AuBC<sub>4</sub>N<sub>4</sub> [No. 215] by DFT-HSE06 => calculated energy gap 5.37 eV
Ga6AlAsSb6 [Imm2], -0.5% uniaxial strain along [100] by DFT-PBEsol => cell volume per atom 27.6 Å^3/atom
alpha-Ga<sub>2</sub>O<sub>3</sub> [No. 167] by PET-OMAD-S (machine-learned potential) => cell volume per atom 9.7 Å^3/atom [experimental value: Ga2O3 (C2/m): volume 10.44 Å³/atom (273 K, diffraction)]
AlB<sub>2</sub>N<sub>3</sub> [No. 8], +1% biaxial strain in the (001) plane by DFT-HSE06 => calculated energy gap 4.02 eV
Cu2TlAlOSe3 [P1] by DFT-PBEsol (remark: without LO-TO splitting) => highest phonon wavenumber at q = 0 (without LO–TO splitting) 658 cm^-1
AgLaSi [No. 109] by DFT-PBEsol (remark: without LO-TO splitting) => highest phonon wavenumber at q = 0 (without LO–TO splitting) 304 cm^-1
Al<sub>2</sub>InSe<sub>3</sub> [No. 12] by MGGAC => hole eff. mass (directional harmonic avg.) 1.175 m₀
Al<sub>3</sub>BP<sub>3</sub>N [No. 25] by DFT (LDA) => cell volume per atom 15.1 Å^3/atom
Pd<sub>2</sub>ZrCa [No. 123] by DFT-r2SCAN (remark: doubtful) => N(E) within ~0.2 eV of E<sub>F</sub> 0.610 states/eV per atom, avg. Fermi velocity v<sub>F</sub> 4.630 10⁵ m/s
Ca<sub>6</sub>Se<sub>3</sub>Te<sub>2</sub>S [No. 12] by DFT-PBEsol => cell volume per atom 26.7 Å^3/atom
Ru2PtCuAl2 [C2] by SOGGA11 => N(E) within ~0.2 eV of E<sub>F</sub> 0.601 states/eV per atom
SbTaO<sub>4</sub> [No. 36] by DFT-r2SCAN => cell volume per atom 13.8 Å^3/atom [experimental value: SbTaO4 (Pnna): volume 13.37 Å³/atom (diffraction)]
Pb<sub>2</sub>SnO<sub>6</sub> [No. 12] by DFT-HSE06 => formation energy from the elements -1.01 eV per atom
HfTiAl2 [Cmmm] by WC => N(E) within ~0.4 eV of E<sub>F</sub> 0.823 states/eV per atom
fluorite-type SrCl<sub>2</sub> [No. 225], -2.4% biaxial strain in the (111) plane by PET-OMat-S+D3(BJ) (machine-learned potential) => total energy per atom referenced to zero strain 4.489 meV atom⁻¹, average in-plane stress (tensile positive) -1.009 GPa
SnAgCu [No. 129], on the lattice of CuInSn by BEEF-vdW => calculated energy gap 0.00 eV
AlIn<sub>5</sub>Sb<sub>6</sub> [No. 156] by DFT-r2SCAN => minimum optical phonon frequency ω<sub>min</sub> at the Γ point (imaginary modes negative) 23.63 cm^-1
Y<sub>2</sub>CaO<sub>4</sub> [No. 63] by vdW-DF-cx => formation energy from the elements -3.71 eV per atom
K2AgOI [P4/mmm] by DFT-PBEsol => second-order elastic constant C<sub>33</sub> 124.0 GPa, second-order elastic constant C<sub>44</sub> 15.90 GPa, Poisson's ratio from the Hill-averaged bulk and shear moduli 0.253, longitudinal sound velocity v<sub>l</sub> (polycrystalline) 3.545 km s⁻¹, transverse elastic wave velocity in the polycrystal 2.038 km s⁻¹, θ<sub>D</sub>^el 228.0 K
InAuPd<sub>4</sub> [No. 12], at 6 GPa by DFT-PBEsol => calculated energy gap 0.00 eV
Al<sub>5</sub>CuMo<sub>2</sub> [No. 123] by DFT-HSE06 => calculated energy gap 0.00 eV
Ag<sub>5</sub>Ba [No. 216] by DFT-PBEsol => cell volume per atom 20.9 Å^3/atom [experimental value: Ag5Ba (P6/mmm): volume 22.42 Å³/atom (diffraction)]
RaAlInTe4 [I222], +1.2% uniaxial strain along [100] by DFT-PBEsol (remark: without LO-TO splitting) => highest phonon wavenumber at q = 0 (without LO–TO splitting) 300 cm^-1
In<sub>5</sub>PAs<sub>4</sub> [No. 119] by PET-OMAD-S+D3(BJ) (machine-learned potential) (remark: without LO-TO splitting) => highest phonon wavenumber at q = 0 (without LO–TO splitting) 313 cm^-1